Computed values

formula  space group  system  experiment  method  remark  result
Sc6SbAs3Se2  C2  -  -  r²SCAN  -  near-Fermi-level density of states (DOS, window half-width ≈ 0.4 eV) 0.359 states/eV per atom
trigonal Al3N2P  P3m1  +1.5% shear, axes [0001] and [11-20]  -  LDA  -  near-Fermi-level density of states (DOS, window half-width ≈ 0.4 eV) 0.056 states/eV per atom
rhombohedral SnRu2Mn  R-3m  lattice parameters set to MnRu2Ga values  unstrained SnRu2Mn (Fm-3m): ordered moment 3.4 μB (for Mn, 15 K, neutron powder diffraction)  N12  -  near-Fermi-level density of states (DOS, window half-width ≈ 0.4 eV) 0.616 states/eV per atom; maximum local spin moment 2.844 μ_B
Mn3FeAu2C2  Pm  -  -  rev-vdW-DF2  -  near-Fermi-level density of states (DOS, window half-width ≈ 0.4 eV) 0.632 states/eV per atom; spin polarization around the Fermi energy -35.07 %; maximum local spin moment 2.606 μ_B
Ti3PtSe8  P-3m1  -  -  HSE06+D3(BJ)  -  near-Fermi-level density of states (DOS, window half-width ≈ 0.4 eV) 0.173 states/eV per atom
monoclinic ScYS2  Cm  -  -  GGA-PBEsol  -  near-Fermi-level density of states (DOS, window half-width ≈ 0.4 eV) 0.344 states/eV per atom; ω_max(Γ) of the simulation cell 349.3 cm^-1
tetragonal GaHf4Ge  I422  -  -  GGA-PBEsol  -  near-Fermi-level density of states (DOS, window half-width ≈ 0.4 eV) 0.774 states/eV per atom; ω_max(Γ) of the simulation cell 238.3 cm^-1
rhombohedral SnAu3MnMg  R3m  -  -  GGA-PBEsol  not the ground state  near-Fermi-level density of states (DOS, window half-width ≈ 0.4 eV) 0.537 states/eV per atom; spin polarization around the Fermi energy -37.08 %; ω_max(Γ) of the simulation cell 254.4 cm^-1; maximum local spin moment 3.943 μ_B
L12-ordered Pt3Co  -  -  ordered moment 1.64 μB (L1_2 ordered, for Co, bulk, chemically ordered, polarized neutron scattering)  GGA-PBEsol  -  near-Fermi-level density of states (DOS, window half-width ≈ 0.4 eV) 1.317 states/eV per atom; spin polarization around the Fermi energy -44.14 %; maximum local spin moment 1.919 μ_B
orthorhombic AlZnFe  Fmm2  -  -  GGA-PBEsol  doubtful: the average over energy may be far from the value at the Fermi level itself, and can even change the other way  near-Fermi-level density of states (DOS, window half-width ≈ 0.4 eV) 0.752 states/eV per atom
tetragonal V2MoTa3C6  P4mm  -  -  OFR2  -  near-Fermi-level density of states (DOS, window half-width ≈ 0.4 eV) 0.490 states/eV per atom
monoclinic AuAgNb10  C2/m  -  -  GGA-PBEsol  -  near-Fermi-level density of states (DOS, window half-width ≈ 0.4 eV) 0.973 states/eV per atom; arithmetic mean of the Voigt and Reuss shear moduli 56.12 GPa; VRH-averaged elastic modulus E 153.1 GPa; ν_H 0.364; polycrystalline longitudinal elastic wave velocity v_l 5.167 km/s; S-wave velocity of the polycrystalline material 2.392 km/s